Computed values

With SCAN0, we obtain for CdAs2S4 (R-3m) a calculated minimum vertical band gap of 2.534 eV.

Calculations on Sc₂IrAgAl₄ intermetallic (Amm2) (under biaxial strain of -1.5% in the (010) plane, other dimensions fixed) with DFT (r2SCAN) yield a DOS within ~0.2 eV of EF of 0.414 states/eV per atom, a strain energy of 6.579 meV per atom and an average in-plane stress (tensile positive) of -4.032 GPa.

Calculations on K₂LiAgBr₂Cl₂ (Pmm2) with vdW-DF3-opt1 yield a calculated minimum vertical band gap of 2.948 eV.

Calculations on the indium gallium magnesium oxide InGaMgO₄ (R3m) (+1.6% biaxial strain parallel to (0001)) with DFT (r2SCAN) yield a strain along the (0001) plane normal of -1.425 %.

Experiment gives unstrained PdSn (Pnma) a volume of 18.74 Å³/atom (diffraction). Calculations on MnP-type PdSn (uniaxially strained by +1.5% along [100]) with DFT-PBEsol yield a V/N of 19 Å3/atom.

Calculations on the yttrium manganese oxide YMn₂O₆ (P-31m) with DFT (r2SCAN) (remark: doubtful: two programs disagree under PBEsol) yield a reflectance at 589 nm of 18.01 %, a 589 nm refractive index of 2.465, an optical extinction coefficient at a wavelength of 589 nm of 0.139 and an optical extinction coefficient at a wavelength of 193 nm of 1.262.

Calculations on Sc₂SbS (R-3m) (lattice fixed to that of Sc₂BiS) with hybrid DFT (HSE06) yield a B0 of 75 GPa.

With B3LYP, we obtain for Ge₇Si (P-4m2) (-1.6% biaxial strain parallel to (001)) (remark: doubtful: the k-mesh, or the interpolation on it, may be too coarse) a calculated bandgap energy of 1.3 eV.

Calculations on Fe2Pd3Pt2Ni (Amm2) (-4.5% uniaxial strain along [010], other dimensions held) with DFT-PBEsol yield a mean distance to the closest neighbouring atom of 2.515 angstrom, a minimum distance from Fe to its nearest neighbors of 2.447 angstrom and a distance from Fe to its farthest first-shell neighbor of 2.687 angstrom.

Calculations on the calcium lanthanum silver selenide CaLaAgSe₃ (P2₁/m) with PET-MAD-S 1.6 (machine-learned potential) yield a Hill-averaged shear modulus GH of 19.15 GPa, a Hill-averaged Young's modulus of 50.62 GPa, a Poisson's ratio from the Hill-averaged bulk and shear moduli of 0.322, a vL (polycrystal) of 3.682 km s⁻¹, a transverse elastic wave velocity in the polycrystal of 1.888 km s⁻¹ and a Debye characteristic temperature from elastic data of 209.9 K.

Calculations on La₂PtAu intermetallic (Pmc2₁) with OFR2 yield a calculated bandgap energy of 0.0 eV.

With hybrid DFT (HSE06), we obtain for Zr₂Pt₂Te₃Se₅ (Pm) a calculated bandgap energy of 0.0 eV.